Computed values

compound, space group, functional, remark, heat of formation [eV per atom], experiment
tetragonal Mg2Pt, I4/mcm, LDA, doubtful: it includes the strain energy of another functional's geometry, -0.70, "formation enthalpy -195.6 kJ/mol (powder, 298 K, solution calorimetry in tin)"